- Ca4Ni4Si3Ge (R3), +1.5% biaxial strain in the (0001) plane: SevenNet-0 (machine-learned potential) V/N 19.9 Å³/atom
- MoSn2Se3Te3 (P3m1): LDA density of states N(E) averaged over approximately EF ± 0.2 eV 0.403 states/eV per atom
- NaAlSe2 (I-42d), on the lattice of AgAlSe2: mBEEF conduction-band effective mass 0.29 mₑ
- ordered SrSn0.75Si0.25 (Pmm2, #25): TM density of states N(E) averaged over approximately EF ± 0.2 eV 0.450 states/eV per atom
- Zr3Co3Zn2Hg (Amm2, #38), -4.5% (001) biaxial strain: PBEsol V/N 15.1 Å³/atom
- Nb5Ag2 (I4/mmm, #139): MGGAC density of states N(E) averaged over approximately EF ± 0.2 eV 0.831 states/eV per atom
- CuS2C2O6F6 (P-1, #2), -0.5% uniaxial deformation along [010]: rev-vdW-DF2 calculated Eg 0.18 eV
- LaGeNO2 (Pmma, #51): MACE-MPA-0 (machine-learned potential) formation energy from the elements -1.88 eV per atom
- Zr2Ti3Cr (R-3m, #166): r²SCAN V/N 18.8 Å³/atom
- Fe2IrB3 (R32, #155): r²SCAN elastic tensor component C33 710.1 GPa, elastic tensor component C44 199.3 GPa, VRH Poisson's ratio 0.282, longitudinal wave velocity of the polycrystalline aggregate 7.089 km s⁻¹, vt (polycrystal) 3.905 km s⁻¹, Debye temperature ΘD from the average sound velocity 624.1 K
- Ta6MoW4Ru (Imm2, #44): r2SCAN+rVV10 density of states N(E) averaged over approximately EF ± 0.4 eV 0.532 states/eV per atom
- C4H5N3O5 (P-1): HSE06+D3 (remark: doubtful: two programs disagree under rVV10) lattice constant c 8.281 Å; vs observed: a = 6.302, b = 6.923, c = 8.233 Å (single crystal, 170 K, single-crystal X-ray diffraction, on the paper's own axes)
- Ta7In (Cmmm, #65), 9 GPa: r²SCAN density of states N(E) averaged over approximately EF ± 0.2 eV 0.724 states/eV per atom
- YGaCl6 (R-3, #148): PBEsol formation energy from the elements -1.69 eV per atom
- InAl3N3As (Cm, #8): PET-OMat-S (machine-learned potential) bulk modulus K 61 GPa
- Hf2VS2Se4 (P-3m1, #164), +1.6% uniaxial deformation along [0001]: HSE06+D3(BJ) (remark: doubtful) calculated Eg 0.49 eV
- Ir4CuZnGa2 (P4/mmm, #123): HSE06 calculated Eg 0.00 eV
- CuPt (Pmma, #51): r²SCAN V/N 13.5 Å³/atom
- VAl4 (Im-3m, #229): LDA total magnetic moment per atom 0.17 μB per atom
- BaSr2AlO4F (I4/mcm), -1.6% biaxial strain in the (110) plane: HSE06+BSE Eb^exc of the direct-exciton ground state 0.726 eV, refractive index at λ = 589 nm from the Bethe–Salpeter equation 1.911
- Pt2Pd5 (C2/m), -1% biaxial strain in the (001) plane: EAM (force field) strain-induced change in total energy 2.411 meV per atom, average in-plane normal stress (+ tensile, − compressive) -2.658 GPa
- K2CaHfSe4 (P2/m, #10): PBEsol (remark: doubtful) conduction-band effective mass 0.47 mₑ
- CsCl-type UAs: PBEsol formation energy from the elements -0.46 eV per atom; vs observed: UAs (Fm-3m): formation enthalpy = -234.3 kJ/mol (298.15 K, National Bureau of Standards selected thermochemical value)
- Fr4ZnP2 (R-3m, #166): r²SCAN calculated smallest direct gap 0.988 eV
- Zr2HfPdSi4 (Pm, #6), +1.2% uniaxial deformation along [100]: PBEsol V/N 16.6 Å³/atom
- Mn6ZnSn (Pm, #6), 2 GPa: r²SCAN V/N 15.3 Å³/atom
- BaCa3Te4 (Cmmm): LDA (remark: doubtful: it includes the strain energy of another functional's geometry) formation energy from the elements -1.66 eV per atom
- SnS (P4/nmm, #129), Cmca starting structure: rev-vdW-DF2 V/N 25.4 Å³/atom; vs observed: SnS (Pnma): volume = 24.19 Å³/atom (diffraction)
- Al3InP4S12Se4 (P1): Hartree-Fock calculated Eg 9.55 eV
- 4H-GeC, -3% uniaxial deformation along [0001]: PBEsol calculated smallest direct gap 2.700 eV
- MoTiCSi (R3m), at 6 GPa: TPSS calculated Eg 0.00 eV
- YLiO2 (P63/mmc): MACE-MPA-0 (machine-learned potential) (remark: without LO-TO splitting) maximum zone-center phonon frequency (no LO-TO splitting) 859 cm^-1